With PBEsol, we obtain for GaV4S8 (F-43m) a formation energy from the elements of -1.00 eV atom⁻¹.
With r2SCAN+D4, we obtain for 7M weberite Ca2Ta2O7 a formation energy from the elements of -3.35 eV atom⁻¹.
Calculations on orthorhombic EuMnO3 with vdW-DF-cx yield a formation energy from the elements of -2.59 eV atom⁻¹.
With optB86b-vdW, we obtain for tetragonal AuI (P42/ncm) a formation energy from the elements of 0.01 eV atom⁻¹. As measured, it has a formation enthalpy of 0.2 kcal/mol (298 K).
With LAK, we obtain for cerussite (PbCO3) (Pnma) a formation energy from the elements of -1.57 eV atom⁻¹. Experimentally, it has a formation enthalpy of -167.6 kcal/mol (cerussite, 298 K).
Calculations on Pb4Ga4GeS12 (P-421c) with PBEsol yield a formation energy from the elements of -0.61 eV atom⁻¹.
Calculations on orthorhombic Tl2Cu2SnS4 (Ibam) with vdW-DF-cx yield a formation energy from the elements of -0.34 eV atom⁻¹.
Calculations on monoclinic Eu2O2(SO4) (C2/c) with r2SCAN yield a formation energy from the elements of -2.57 eV atom⁻¹.
Calculations on orthorhombic Cs2CdGe3Se8 (P212121) with RPBE (remark: it relaxed far from the starting structure) yield a formation energy from the elements of -0.64 eV atom⁻¹.
Calculations on rhombohedral VCl3 (R-3) with r2SCAN-L yield a formation energy from the elements of -1.54 eV atom⁻¹. Experiment gives it a formation enthalpy of -137 kcal/mol (298 K).
Calculations on kotoite-type Ni3(BO3)2 with PBE+U yield a formation energy from the elements of -1.90 eV atom⁻¹.
With r2SCAN, we obtain for η-TiNi3 (P63/mmc) a formation energy from the elements of -0.46 eV atom⁻¹. In the lab, it shows a formation enthalpy of -33.5 kcal/mol (hexagonal, 298 K).
Calculations on hexagonal K2ReH9 (P-62m) with rVV10 yield a formation energy from the elements of -0.28 eV atom⁻¹.
With vdW-DF2, we obtain for L21 Co2MnSn a formation energy from the elements of 0.04 eV atom⁻¹. In the lab, it shows a formation enthalpy of -62.5 kJ/mol (give or take 0.029, at 298 K, by direct synthesis calorimetry).
With vdW-DF2, we obtain for AlB2-type TiB2 (P6/mmm) a formation energy from the elements of -0.90 eV atom⁻¹. Experiment gives TiB2 (P6/mmm) a formation enthalpy of -72.7 kcal/mol (298 K, equilibrium N2 pressure).
With PET-OMat (a learned potential that was trained on PBE), at its own relaxed structure and not DFT's, we obtain for C16 Zr2Ni (I4/mcm) a formation energy from the elements of -0.33 eV atom⁻¹. Measurements on it find a formation enthalpy of -93.61 kJ/mol (298 K, direct synthesis calorimetry).
Calculations on HoN (Fm-3m) with optB88-vdW yield a formation energy from the elements of -1.99 eV atom⁻¹. Measurements on it find a formation enthalpy of -356 kJ/mol (rock salt).
Calculations on half-Heusler HfPtSn with HSE06, corrected for spin-orbit coupling yield a formation energy from the elements of -1.16 eV atom⁻¹.
Calculations on orthorhombic CaH2 with BEEF-vdW yield a formation energy from the elements of -0.58 eV atom⁻¹. Measurements on it find a formation enthalpy of -186.2 kJ/mol (298 K).
With r2SCAN, we obtain for half-Heusler LiZnP a formation energy from the elements of -0.66 eV atom⁻¹.
With HSEsol, we obtain for RhSb3 (Im-3) a formation energy from the elements of -0.58 eV atom⁻¹. Experimentally, it has a formation enthalpy of -135.2 kJ/mol (powder, high-temperature direct synthesis calorimetry).
With r2SCAN+D3, we obtain for chalcopyrite ZnSiP2 (I-42d) a formation energy from the elements of -0.40 eV atom⁻¹. When ZnSiP2 (I-42d) is measured, the formation enthalpy is -123.9 kJ/mol.
Calculations on tetragonal CdMoTeO6 (P-421m) with PBE yield a formation energy from the elements of -1.50 eV atom⁻¹.
Calculations on 3R-ZrCl2 with r2SCAN+rVV10 yield a formation energy from the elements of -2.04 eV atom⁻¹. In the lab, ZrCl2 (phase not stated) shows a formation enthalpy of -502 kJ/mol (298.15 K).